Task: estimate the PET-OMat-S (machine-learned potential) result for Cd4Zn4S6TeSe (Fmm2).
Answer: average volume per atom 24.6 Å^3/atom

Task: estimate the r2SCAN+D3(BJ) result for B1 gallium(III) arsenide.
Answer: average volume per atom 18.6 Å^3/atom
Measurements on GaAs (F-43m) find a volume of 22.59 Å³/atom (diffraction).

Q: What does GGA-PBE give for L12 Ag3In?
A: The average volume per atom is 19.0 Å^3/atom.
Experimentally, Ag3In (Pm-3m) has a volume of 17.79 Å³/atom (diffraction).

Q: What does LDA give for MgCdZn2O4 (Amm2)?
A: The average volume per atom is 13.0 Å^3/atom.